DFT results

We ran HSE06@PBE on Si$_5$P$_6$O$_{25}$ (R$\bar{3}$, #148) ((0001) in-plane biaxial strain of +3.6%) and found that its theoretical band-gap energy is 7.2 eV. When Ga2S2Te (I41md) (at 4 GPa) is calculated with LDA, the theoretical band-gap energy is 1.5 eV. We ran HSEsol on a two-dimensional crystal of ordered SnS$_{1.25}$Se$_{0.75}$ and found that its theoretical band-gap energy is 1.8 eV. When RbK2Mn2F7 (I4/mmm) (+1.5% biaxial strain in the (001) plane) is calculated with PBE0 (remark: not the ground state), the theoretical band-gap energy is 5.0 eV. We ran PBE on BiInGa$_2$O$_6$ (R3, #146) and found that its theoretical band-gap energy is 1.9 eV. We ran PBEsol on w-BN (P6$_3$mc, #186) (-1.5% axial strain in the [11$\bar{2}$0] direction) and found that its theoretical band-gap energy is 4.8 eV. When unstrained BN (hexagonal, P63/mmc) is measured, the band gap is 6.4 eV (approximate). When HgCd$_2$STe$_2$ (P3m1, #156) (at the lattice parameters of HgZn$_2$STe$_2$) is calculated with HSE06, the theoretical band-gap energy is 0.5 eV. When Li2TaNbO6 (R-3) is calculated with mBJ, the theoretical band-gap energy is 3.8 eV. We ran PBEsol on tennantite (Cu$_{12}$As$_4$S$_{13}$) and found that its theoretical band-gap energy is 0.0 eV. In experiments on Cu12As4S13 (I-43m), the band gap is 1.75 eV (nanostructure). We ran HSE06 on a two-dimensional crystal of VSeTe and found that its theoretical band-gap energy is 0.4 eV. We ran PBE on Ta$_2$WC$_3$ (C2/m, #12) (P = 15 GPa) and found that its theoretical band-gap energy is 0.0 eV. When AlB$_7$N$_8$ (Fmm2, #42) is calculated with HSE06, the theoretical band-gap energy is 5.0 eV. We ran r2SCAN+D3(BJ) on Mg$_2$CaHgO$_4$ (R3m, #160) (P = 5 GPa) and found that its theoretical band-gap energy is 1.7 eV. We ran HSE06@PBE on a two-dimensional crystal of ordered In$_{0.5}$Ga$_{0.5}$S and found that its theoretical band-gap energy is 3.0 eV. We ran HSE06 on NbO$_2$ (Pa$\bar{3}$, #205) and found that its theoretical band-gap energy is 0.0 eV. Experiment gives NbO2 (I41/a) a band gap of 0.88 eV. We ran HSE06@PBE on cubic CsPbCl3 (Pm-3m) and found that its theoretical band-gap energy is 2.5 eV. When Co$_2$NCl (P$\bar{4}$m2, #115) is calculated with PBEsol, the theoretical band-gap energy is 0.0 eV. When In2GaAlSe6 (P-6m2) is calculated with PW91, the theoretical band-gap energy is 0.0 eV. We ran PBE0@PBE on In2Ga2SSe3 (P3m1) (-2% biaxial strain in the (0001) plane) and found that its theoretical band-gap energy is 2.2 eV. When ordered Ga$_{0.5}$Al$_{1.5}$O$_3$ (R$\bar{3}$, #148) ((0001) in-plane biaxial strain of -1%) is calculated with HSE06@PBE, the theoretical band-gap energy is 6.7 eV. As measured, Ga0.5Al1.5O3 (alloy, R-3c) has a band gap of 7.88 eV (film, XPS energy-loss onset). We ran r²SCAN on a two-dimensional crystal of CoBrCl and found that its theoretical band-gap energy is 1.4 eV. When SrTiO$_3$ (P6$_3$/mmc, #194) (+3.6% biaxial (0001) strain at constant perpendicular cell length) is calculated with PBE0, the theoretical band-gap energy is 3.9 eV. Measurements on unstrained SrTiO3 (cubic perovskite) find a band gap of 3.3 eV (stated as direct at zone centre). When Ba2ZrSnO6 (P4/mmm) (+1.2% biaxial strain in the (001) plane) is calculated with r²SCAN, the theoretical band-gap energy is 2.6 eV. In the lab, unstrained BaZr0.5Sn0.5O3 (alloy, Pm-3m) shows a band gap of 4.2 eV (UV-vis diffuse reflectance at room temperature). We ran HSE06@PBE on ZrSiO$_4$ (R$\bar{3}$m, #166) (P = 4 GPa) and found that its theoretical band-gap energy is 5.3 eV. When ZrSiO4 (phase not stated) at ambient pressure is measured, the band gap is 6.5 eV (approximate).